Calculated properties

- θ-aluminum oxide, (100) slab, 11.6 Å thick film: HSE06@PBE calculated band gap 6.09 eV; vs lab value: bulk Al2O3 (θ, C2/m): band gap = 7.4 eV
- GeSnO4 (Cmmm), (010) surface, 10.0 Å film: LDA calculated band gap 0.79 eV
- Mn2NbVO7 (Cm): PBE electron effective mass 2.06 electron masses
- GaAlO3 (R32): AM05 calculated band gap 4.04 eV; vs lab value: GaAlO3 (alloy, R-3c): band gap = 6.45 eV (film, XPS energy-loss onset)
- VTaC2 (P4/mmm): PBEsol bulk modulus 329 GPa
- ReCoB, (100) film, approximately 8 Å thick, with Pd on the outermost Co sites: LDA work function 5.39 eV
- LiTlGe (P6_3mc), (10-10) slab, 7.8 Å thick film: PBEsol mean distance to the nearest neighbour 2.657 Å, distance between the film's outermost nuclei 5.678 Å, shortest distance between two atoms 2.475 Å
- cubic scandium nitride, (110) slab, 9.5 Å thick film: LDA (remark: doubtful: it includes the strain energy of another functional's geometry) surface energy 3.04 J/m²
- ordered ZnS0.5Se0.5 (P3m1), (11-20) slab, 7.8 Å thick film: PBEsol ionization energy 6.01 eV
- magnesium silicon arsenide (Pna2_1), (010) slab, 4.2 Å thick film: HSE06@PBE electron affinity 3.90 eV
- TaWN2 (P-6m2), (11-20) slab, 8.7 Å thick film: r2SCAN density of states within about 0.2 eV of the Fermi level 0.314 states/eV per atom
- SnSi2Ge3 (I-4m2): PBEsol (remark: doubtful: it includes the strain energy of another functional's geometry) formation energy 0.07 eV per atom
- W2Mo2TeS3Se4 (Pm): r2SCAN+D3(BJ) hole mass (harmonic mean over directions) 0.923 m_e, energy of mixing from WMoS2Se2 and WMoTe2Se2 in the Pm structure 10.48 meV/atom
- TiSn2Se6 (P-3m1), neutral tin on the titanium site (Sn_Ti), 36 atoms per supercell: PBE+D3(BJ) mean outward shift of the defect site's first shell of neighbours 0.129 Å, largest shift of a host atom 0.133 Å
- sodium orthoantimonate (P2/c): PBE mean distance from Sb to its 6 nearest neighbours 2.056 Å
- rutile vanadium dioxide (P4_2/mnm), neutral interstitial oxygen (O_i), supercell size: 24 atoms, chemical potential limit: O-rich: PBEsol formation energy 2.41 eV
- BaSrAlGa7 (Cm): PBE volume 22.6 Å³ per atom
- Cu2TiCr3S8 (R-3m): PBEsol density 4.235 g/cm³, mean distance to the nearest neighbour 2.262 Å, lattice constant a 6.981 Å, lattice constant c 16.37 Å, mean distance from Ti to its 6 nearest neighbours 2.406 Å, mean distance from Cr to its 6 nearest neighbours 2.361 Å
- ordered Sc0.75Al0.25N (R-3m), (11-20) slab, 7.7 Å thick film: r2SCAN ionization energy 3.44 eV
- TaV2Co6Ni3 (R-3m): r2SCAN (remark: doubtful) formation energy -0.14 eV per atom
- Mg2AlIn3S8 (R-3m): PBE density 3.635 g/cm³, mean distance to the nearest neighbour 2.501 Å, lattice constant a 7.610 Å, lattice constant c 18.48 Å, mean distance from In to its 6 nearest neighbours 2.634 Å, mean distance from Al to its 6 nearest neighbours 2.485 Å
- RbAlHf2SO5 (Pmmm): PBE electron effective mass 0.47 electron masses
- HgZn4Se3Te2 (R3m), (11-20) slab, 8.3 Å thick film: PBEsol mean distance to the nearest neighbour 2.478 Å, distance between the film's outermost nuclei 7.662 Å, shortest distance between two atoms 2.384 Å
- Fe2Ni2AuCu (Pm), neutral gold vacancy (V_Au), 36 atoms per supercell: r2SCAN+rVV10 density of states within about 0.4 eV of the Fermi level 0.796 states/eV per atom, spin polarisation near the Fermi level -61.58 %, largest spin moment on one atom 3.080 μB
- wurtzite indium nitride, (10-10) slab, 12.2 Å thick film: HSEsol electron affinity 4.94 eV; vs lab value: InN (P63mc): electron affinity = 5.8 eV (approximate value)
- Ge7C (P3m1), neutral interstitial carbon (C_i), supercell size: 32 atoms, chemical potential limit: C-rich: rev-vdW-DF2 (remark: doubtful: it includes the strain energy of another functional's geometry) formation energy 1.37 eV
- NaIn (Pm-3m): LDA density of states within about 0.2 eV of the Fermi level 0.522 states/eV per atom, mean Fermi velocity 10.71 10⁵ m/s
- Ge2N2O (Cmc2_1): PBE calculated widest gap near the Fermi level 2.493 eV, calculated gap between filled and empty levels 2.493 eV
- PtNi2 (P2_1/m), (010) slab, 5.3 Å thick film: PBEsol work function 4.55 eV
- BiSbSeTe2 (P2/m), sheet, 2-layer stack: optB88-vdW hole mass (harmonic mean over directions) 0.306 m_e
- ZrMoN2 (P-6m2): MACE-MPA-0 (machine-learned potential) (remark: doubtful: it relaxed to a cell whose proportions differ from the given one's by over 8%) elastic constant C44 116.2 GPa
- Pd3CuSn4 (P-3m1), (10-10) surface, 7.1 Å film: PBE (remark: doubtful) density of states within about 0.2 eV of the Fermi level 0.501 states/eV per atom